DFT results

compound & symmetry & system & functional & remark & calculated VBM–CBM gap [eV] & measured \\
\hline
trigonal TaMo3N4 & P-3m1 & (10-10) surface plane, 12.3 Å thin film & r2SCAN & - & 0.00 & - \\
wurtzite magnesium oxide & - & (10-10) surface plane, 14.3 Å thin film & HSE06@PBE & - & 4.53 & bulk MgO (magnesia, Fm-3m): band gap 7.8 eV \\
hexagonal LaCl3 & P63/m & - & B3LYP & - & 6.08 & optical gap 6.53 eV (10 K, luminescence excitation spectrum) \\
cubic Mg3ScAg4 & Im-3m & - & PBEsol & - & 0.00 & - \\
triclinic PdPt3Se4S4 & P-1 & - & LDA & doubtful: the gap is so narrow that the bands may be crossed or inverted & 0.05 & - \\
Cs3Rb3Cl3IBr2 & Cmm2 & - & r2SCAN & - & 5.04 & - \\
Sn2SiGeO8 & Immm & - & HSE06+D3(BJ) & - & 3.35 & - \\
orthorhombic magnesium silicon nitride & - & - & HSE06@PBE & - & 5.33 & band gap 5.6 eV (wurtzite-type superstructure, orthorhombic, powder, X-ray absorption and emission spectroscopy) \\
Pb2ZrTiO6 & P4mm & - & B3LYP & - & 4.07 & - \\
orthorhombic potassium tantalate & Amm2 & - & PBE0@PBE & - & 4.66 & KTaO3 (perovskite, Pm-3m): band gap 3.5 eV \\
cubic ordered Cs0.75K0.25Br & Im-3m & - & r2SCAN & - & 4.60 & - \\
Mg4H2O5 & P-3m1 & - & revPBE+D3(BJ) & - & 4.63 & - \\
AuCuSb & Pmm2 & (010) surface, 14.7 Å film & WC & - & 0.00 & - \\
orthorhombic CdPdO2 & Pmna & (110) surface plane, 3.5 Å thin film & HSEsol & - & 1.91 & - \\
rhombohedral SnZnTe2 & R3m & 2D slab, 2L & r2SCAN+rVV10 & - & 0.25 & - \\
marcasite-type osmium diphosphide & Pnnm & - & HSE06 & - & 1.44 & optical gap 1.2 eV (ceramic, 298 K, approximate, sintered sample, diffuse reflectance) \\
trigonal ordered Ge1.5Si1.5C & P3m1 & - & PBEsol & - & 0.00 & - \\
In6PNAs2Sb2 & Cm & - & PBEsol & - & 0.00 & - \\
zinc blende ZnS & F-43m & - & PBE0@PBE & - & 4.15 & band gap 3.66 eV (zincblende, 300 K, direct) \\
CdMnTe2 & P3m1 & (11-20) surface, 4.5 Å film & HSE06 & not the ground state & 2.54 & bulk CdMnTe2 (alloy, F-43m): band gap 2.2 eV (293 K, optical absorption edge) \\
tetragonal CdZn2S3 & I-4m2 & (100) surface plane, 7.9 Å thin film & PBE & - & 1.95 & - \\
monoclinic CdBiS2Br & C2/m & (100) surface plane, 13.2 Å thin film & PBE & - & 0.80 & - \\
B2AsSb & P3m1 & (11-20) surface, 3.6 Å film & PBE & - & 0.94 & - \\
monoclinic Al3GaP2As2 & Pm & - & r2SCAN & - & 1.69 & - \\
FeNiB2 & P21/m & (010) surface, 9.0 Å film & PBE & doubtful & 0.00 & - \\
MgCdTe2 & R3m & - & LDA & - & 1.00 & - \\
orthorhombic In2Ga3P2As3 & Imm2 & (010) surface plane, 6.1 Å thin film & LAK & - & 0.20 & - \\
Cd2SSe & P3m1 & (11-20) surface, 6.3 Å film & HSE06@PBE & - & 2.74 & - \\
AlN & Fm-3m & (001) surface, 8.1 Å film & HSE06 & - & 4.31 & bulk AlN (adamantine, P63mc): band gap 6.2 eV (300 K) \\
tetragonal Al4AsP3O16 & I-4 & - & HSE06@PBE & - & 6.97 & - \\
rhombohedral In4GaAs4Sb & R3m & (11-20) surface plane, 4.3 Å thin film & PBE & - & 1.42 & - \\
rhombohedral alumina & R3m & (11-20) surface plane, 7.5 Å thin film & HSE06@PBE & - & 5.04 & bulk Al2O3 (α, R-3c): band gap 8.8 eV (300 K) \\